Sb2S3 in C2/m, 2D form, 1-layer slab | DFT (r2SCAN) (remark: doubtful: it includes the strain energy of another functional's geometry) | energy of formation: -0.26 eV per atom
Zn5SeTe4 in R3m | DFT (r2SCAN) | energy of formation: -0.61 eV per atom
VRuO4 in Cmmm | DFT (PBEsol) | energy of formation: -1.80 eV per atom
Mg4SnGeSi2N8 in P1 | MACE-MPA-0 (machine-learned potential) | energy of formation: -0.87 eV per atom
Ni3TiY4O12 in P-1 | r2SCAN+rVV10 (remark: doubtful: it includes the strain energy of another functional's geometry) | energy of formation: -2.94 eV per atom
ZnMgSi2O6 in R3 | MACE-MPA-0 (machine-learned potential) | energy of formation: -2.57 eV per atom
In5GaSe6 in Cm, sheet, 1 layer | r2SCAN+D3(BJ) | energy of formation: -0.60 eV per atom
Ge4TeSe3 in R3m | DFT (PBE) | energy of formation: -0.18 eV per atom
TiAl2GaO6 in R3 | MACE-MPA-0 (machine-learned potential) | energy of formation: -2.78 eV per atom
Sn2V2S6TeSe in P3m1 | rVV10 | energy of formation: -0.57 eV per atom
Al3PSb2 in Imm2 | PBEsol+D3 (remark: doubtful: it includes the strain energy of another functional's geometry) | energy of formation: -0.23 eV per atom
ZnHg3Cd2Te6 in Cm | MACE-MPA-0 (machine-learned potential) | energy of formation: -0.34 eV per atom
Zr2SrBaO6 in I-42m | DFT (PBEsol) | energy of formation: -3.39 eV per atom
3R-MoSSe in R3m, sheet, 1 layer | PET-OMat-S+D3(BJ) (machine-learned potential) | energy of formation: -0.74 eV per atom
Nb2W2S5TeSe2 in Pm | r2SCAN+D3(BJ) | energy of formation: -0.92 eV per atom
Cd5Zn3S4Se2Te2 in Cm | DFT-LDA (remark: doubtful: it includes the strain energy of another functional's geometry) | energy of formation: -0.56 eV per atom
Pb3SnS4 in Pm-3m | WC (remark: doubtful: it includes the strain energy of another functional's geometry) | energy of formation: -0.50 eV per atom
Al4Ga2InPAs6 in Cm | DFT (PBE) | energy of formation: -0.41 eV per atom
Hf3WO8 in P1 | DFT (PBE) | energy of formation: -2.92 eV per atom
GaTlS2 in P3m1 | DFT-LDA (remark: doubtful: it includes the strain energy of another functional's geometry) | energy of formation: -0.43 eV per atom
zircon-type ScPO4 in I41/amd | DFT-LDA | energy of formation: -3.25 eV per atom
NbTaBr5Cl3 in P1 | optB86b-vdW (remark: doubtful: it includes the strain energy of another functional's geometry) | energy of formation: -1.31 eV per atom
LaSb2 in Cmce | DFT (r2SCAN) | energy of formation: -1.03 eV per atom [measured: formation enthalpy -276 kJ/mol, or -0.954 eV/atom (300 K, direct-reaction isoperibol calorimetry)]
MoWTe2S2, 2D form | LAK (remark: doubtful: it includes the strain energy of another functional's geometry) | energy of formation: -0.47 eV per atom
Y3ScIn4O12 in R3 | DFT (PBE) | energy of formation: -2.52 eV per atom
Ti4PbBa3O12 in I4mm | DFT (PBE) | energy of formation: -2.91 eV per atom
Nb2TaP3 in Fdd2 | DFT (r2SCAN) | energy of formation: -1.08 eV per atom
SrBaNF in R3m | SevenNet-l3i5 (machine-learned potential) | energy of formation: -1.83 eV per atom
VPtSSe3 in Pm, sheet, 1 layer | PBE+D3(BJ) | energy of formation: -0.39 eV per atom
Al2NP in R3m | DFT (r2SCAN) (remark: doubtful: it includes the strain energy of another functional's geometry) | energy of formation: -0.83 eV per atom
Nb3S2O2 in Pm | DFT (PBEsol) | energy of formation: -1.67 eV per atom
ReMoNbS6 in Cm | DFT (PBE) (remark: doubtful: it includes the strain energy of another functional's geometry) | energy of formation: -0.91 eV per atom